Simulation summary

sodium lithium indium selenide (NaLiIn2Se4) (I-4); PET-OMAD-S+D3(BJ) (machine-learned potential); E_form: -0.74 eV/atom
TaAl intermetallic (Cmmm); MS1; E_form: -0.23 eV/atom [measured: TaAl (phase not stated): formation enthalpy -19.2 kcal/mol (298 K)]
Ta3W5 intermetallic (Cmmm); SCAN+rVV10 (remark: doubtful: it includes the strain energy of another functional's geometry); E_form: -0.10 eV/atom
PdCu intermetallic (R-3m); HISS; computed bandgap: 0.00 eV [measured: PdCu (Pm-3m): band gap 0 eV (metallic, no gap)]
Ga3AlSb2P2 (Cmm2); PET-OMAD-S (machine-learned potential); mean atomic volume: 24.1 Å³/atom
TaRh7 intermetallic (Fm-3m); HSE06 hybrid DFT; lowest zone-center optical phonon frequency (negative if imaginary): 95.33 cm^-1
HfZrSiP (R3m); r2SCAN meta-GGA; bulk resistivity × MFP, basal plane: 15.06 10⁻¹⁶ Ω m²; c-axis resistivity scaling figure of merit (ρ0λ): 24.69 10⁻¹⁶ Ω m²
CdHgZn2Se4 (P3m1); r2SCAN meta-GGA (remark: doubtful); κph ∥ c at room temperature: 0.893 W/mK
SrMgHfPt2 intermetallic (I-4m2); r2SCAN meta-GGA; mass per unit volume: 10.06 g/cm³; average nearest-neighbor distance: 2.828 Å; lattice constant a: 4.375 Å; c-axis lattice parameter: 11.74 Å; mean distance d_avg of the 4 nearest atoms from the Hf site: 2.688 Å
ordered MgAs0.5P3.5 (P1); BEEF-vdW; bulk elastic modulus: 56 GPa
B4AlN2As3 (R3m); r2SCAN meta-GGA (remark: without LO-TO splitting); highest Γ-point phonon frequency: 1062 cm^-1
Pb2SbAsO4I2 (Amm2); r2SCAN meta-GGA; avg. distance from As to its 4 NNs: 1.967 Å
GeVAsO6 (P312); HSE06 hybrid DFT; computed bandgap: 0.88 eV
ordered W2.5Mo0.5Si (P-4m2), on the lattice of V5MoSi2; r2SCAN meta-GGA; average nearest-neighbor distance: 2.424 Å; mean distance d_avg of the 14 nearest atoms from the W site: 2.738 Å
Rb4HCl3 (Pm-3m); DFT (PBEsol); hole effective mass mh* harmonically averaged over directions: 1.703 m_e; Hill-averaged shear modulus GH: 8.41 GPa; polycrystalline Young's modulus (Hill): 21.43 GPa; largest normal-mode wavenumber at the simulation cell's Brillouin-zone center: 333.8 cm^-1; E_mix (ref. RbCl and RbH, both Fm-3m): 15.88 meV/atom; Poisson's ratio νH in the Hill approximation: 0.274
La2SeSCl2 (Pmn21); EV93; conduction-band effective mass: 1.02 m_e
bcc Mo; PBEsol+DMFT; largest persistent d-electron local moment in the paramagnet: 0.067 μB; maximum equal-time d-shell moment: 1.750 μB; ratio of the quasiparticle effective mass to the band mass: 1.101
Cd2Zn2S3Se (Pm); DFT (PBEsol); lowest zone-center optical phonon frequency (negative if imaginary): 44.53 cm^-1
MgHfZn6 intermetallic (P4/mmm); PBEsol+SOC; electronic density of states near the Fermi level (within about 0.2 eV): 0.497 states/eV per atom
NbOClBr2 (C2), -2.4% uniaxial strain along [100], other dimensions held; r2SCAN+D3(BJ); lowest zone-center optical phonon frequency (negative if imaginary): 41.88 cm^-1
GaAl2B2N5 (Imm2); r2SCAN meta-GGA; computed bandgap: 3.34 eV
AgCu2AsTe4 (I-42m), +1.6% biaxial strain in the (001) plane; MS0; electronic density of states near the Fermi level (within about 0.2 eV): 0.210 states/eV per atom
RbGeSbBr6 (P312); r2SCAN+D3(BJ)-ATM (remark: doubtful); hole effective mass mh* harmonically averaged over directions: 5.361 m_e
Fe3CoMn2 (P4/mmm), at 10 GPa; PBEsol+SOC (remark: doubtful); largest local spin magnetic moment μ_spin: 1.375 μB; max. abs. orbital moment on a single atom: 0.036 μB